Calculated properties

| Compound | Symmetry | Case | Theory | Cell volume per atom [Å³ per atom] | measured |
|---|---|---|---|---|---|
| lutetium indium gallium oxide (LuInGa2O6) | P-3m1 | - | GGA-PBE | 12.4 | - |
| rock-salt AsIn | - | (111) biaxial strain, ε = +0.8% | GFN1-xTB (tight binding) | 19.4 | unstrained AsIn (F-43m): volume = 27.79 Å³/atom (diffraction) |
| niobium molybdenum telluride (NbMoTe4) | P-6m2 | [11-20] axis strained uniaxially by -1.5% | rVV10 | 27.1 | - |
| FePtPdNi | Pmmm | +2% uniaxial strain along [010] | EAM (force field) | 12.9 | - |
| GeSi3Sn2 | I-4m2 | under 3 GPa | SevenNet-0 (machine-learned potential) | 24.3 | - |
| magnesium cadmium zinc oxide (MgCd2Zn2O5) | C2/m | - | MACE-MPA-0 (machine-learned potential) | 11.5 | - |
| NiW3 intermetallic | Fm-3m | - | GGA-PBE | 15.1 | - |
| lead iron niobium oxide (Pb2FeNbO6) | P4/mmm | (100) biaxial strain, ε = +1% | GGA-PBE | 13.2 | - |
| C5Ge3Si7Sn | Pm | (010) biaxial strain, ε = +1.5% | GGA-PBEsol | 14.0 | - |
| AlAs3In3P | R3m | (0001) biaxial strain, ε = -0.75% | PET-OMat-S+D3(BJ) (machine-learned potential) | 26.0 | - |
| AlBAs2 | R3m | +1.5% uniaxial strain along [0001] | LDA | 18.0 | - |
| Hg3S2Te | C2 | - | rVV10 | 28.0 | - |
| Mn8RuZn7Bi8 intermetallic | Fm-3m | - | GGA-PBE | 20.1 | - |
| InGaSc2N4 | P-42m | - | WC | 13.9 | - |
| Fe3In intermetallic | Pm-3m | - | GGA-PBEsol | 13.3 | - |
| copper gallium tungsten oxide (CuGaW2O8) | P2 | - | RPBE | 11.5 | - |
| Fe5Pt3Ni2 intermetallic | P4/mmm | - | MACE-MPA-0 (machine-learned potential) | 13.2 | - |
| As2GaIn2Sb | P-3m1 | - | MACE-MPA-0 (machine-learned potential) | 23.7 | - |
| AuF4Sb | Cmmm | - | rev-vdW-DF2 | 18.6 | - |
| magnesium zinc aluminum nitride (Mg3Zn3Al4N8) | C2 | - | r²SCAN | 11.2 | - |
| AlBN2 | P-3m1 | - | PBE+D3(BJ) | 12.2 | - |
| niobium oxide (NbO2) | I4_1/amd | - | RPBE | 12.3 | NbO2 (I41/a): volume = 11.71 Å³/atom (diffraction) |
| yttrium indium gallium nitride (YInGaN3) | C2/m | - | PET-OMat-S (machine-learned potential) | 12.7 | - |
| C2Ge2HfSi3 | Cm | - | GGA-PBEsol | 14.5 | - |
| β-N4Sn3 | P6_3/m | - | SevenNet-l3i5+D3(BJ) (machine-learned potential) | 17.0 | - |
| tantalum niobium nitride (TaNb2N3) | Immm | under 2 GPa | GGA-PBE | 10.7 | - |
| ordered Mg0.5Zn0.5O | R-3m | [1-100] axis strained uniaxially by -0.8% | PET-OMat-S (machine-learned potential) | 9.9 | - |
| cobalt zirconium tin hydride (Co2ZrSnH6) | Amm2 | (001) biaxial strain, ε = +0.8% | PET-OMat-S (machine-learned potential) | 8.8 | - |
| CdI2-type I2Mg | P-3m1 | - | CHGNet 0.3.0+D3(BJ) (machine-learned potential) | 33.2 | volume = 34.18 Å³/atom (150 K, diffraction) |
| Al3As2N | I-4m2 | - | GGA-PBE | 18.2 | - |
| KCoNb2O7 | Pmc21 | - | PBE+U | 13.6 | - |
| Hg2S2SeZn | I-4m2 | - | GGA-PBEsol | 24.2 | - |